- InScTe$_3$ in No. 36: optB86b-vdW net magnetization 0.00 Bohr magnetons per atom
- MgPd in No. 123: r2SCAN meta-GGA net magnetization 0.00 Bohr magnetons per atom
- CrRh$_6$Zn$_5$ in No. 65: r2SCAN meta-GGA net magnetization 0.20 Bohr magnetons per atom
- C$_2$Ti$_3$Zr in No. 166: r2SCAN meta-GGA net magnetization 0.00 Bohr magnetons per atom
- O$_9$Ta$_2$Te$_2$ in No. 14: r2SCAN meta-GGA net magnetization 0.00 Bohr magnetons per atom
- BaNi2F6 in P-31m: r2SCAN+U (remark: the magnetic order is undecided) net magnetization 0.44 Bohr magnetons per atom
- CsLiY2S4 in Cmcm: r2SCAN+rVV10 net magnetization 0.00 Bohr magnetons per atom
- Ba$_3$Nb$_5$O$_{15}$ in No. 127: r2SCAN meta-GGA net magnetization 0.00 Bohr magnetons per atom
- Cr$_4$FeMgO$_8$ in No. 216: r2SCAN+U (remark: the magnetic order is undecided) net magnetization 0.14 Bohr magnetons per atom
- behoite (BeH$_2$O$_2$): r2SCAN meta-GGA net magnetization 0.00 Bohr magnetons per atom
- BeTe$_4$Zn$_3$ in No. 215: r2SCAN meta-GGA net magnetization 0.00 Bohr magnetons per atom
- Zr2AlN in P63/mmc: r2SCAN meta-GGA net magnetization 0.00 Bohr magnetons per atom
- O$_9$P$_3$Sc in No. 9: r2SCAN+rVV10 net magnetization 0.00 Bohr magnetons per atom
- brannerite-type CoO$_6$V$_2$: r2SCAN+U net magnetization 0.00 Bohr magnetons per atom; vs experiment: saturation moment per atom 0.5 μB (powder, in a saturating field, 2 K, SQUID-VSM)
- NaRh$_2$Sm$_2$ in No. 71: r2SCAN meta-GGA (remark: 4f moments left out) net magnetization 0.00 Bohr magnetons per atom
- NiO$_{18}$V$_{11}$ in No. 1: r2SCAN+U (remark: the magnetic order is undecided) net magnetization 0.63 Bohr magnetons per atom
- Cu$_4$MnSe$_4$ in No. 121: r2SCAN meta-GGA net magnetization 0.35 Bohr magnetons per atom
- B2 ScPt in Pm-3m: revTPSS net magnetization 0.00 Bohr magnetons per atom
- NaPZn in No. 129: LAK net magnetization 0.00 Bohr magnetons per atom
- CsCl-type AuMg: r2SCAN meta-GGA net magnetization 0.00 Bohr magnetons per atom
- CdGeIn$_2$N$_4$ in No. 121: r2SCAN+rVV10 net magnetization 0.00 Bohr magnetons per atom
- AsRb$_3$S$_3$ in No. 198: r2SCANh net magnetization 0.00 Bohr magnetons per atom
- monoclinic NaS$_2$Sb in No. 15: r2SCAN+rVV10 net magnetization 0.00 Bohr magnetons per atom
- C15 Os$_2$Pr: DFT (PBEsol) (remark: 4f moments left out) net magnetization 0.00 Bohr magnetons per atom; vs experiment: Os2Pr (P63/mmc): saturation moment per atom 0.333 μB (0 K)
- CuO$_{11}$V$_4$ in No. 8: HSE06 hybrid DFT (remark: the magnetic order is undecided) net magnetization 0.06 Bohr magnetons per atom
- PtTe$_2$Th in No. 156: rev-vdW-DF2 net magnetization 0.00 Bohr magnetons per atom
- RuC4O4F6 in P-1: r2SCAN+rVV10 (remark: the magnetic order is undecided) net magnetization 0.07 Bohr magnetons per atom
- AgAsSe in Pnma: r2SCAN meta-GGA net magnetization 0.00 Bohr magnetons per atom
- MgO$_3$V in No. 62: r2SCAN+U net magnetization 0.00 Bohr magnetons per atom
- CsCl-type LaMg: r2SCAN meta-GGA net magnetization 0.00 Bohr magnetons per atom
- KCaSiO3(OH) in P21: r2SCAN+rVV10 net magnetization 0.00 Bohr magnetons per atom
- Mo$_{11}$Ta$_5$ in No. 123: r2SCAN meta-GGA net magnetization 0.00 Bohr magnetons per atom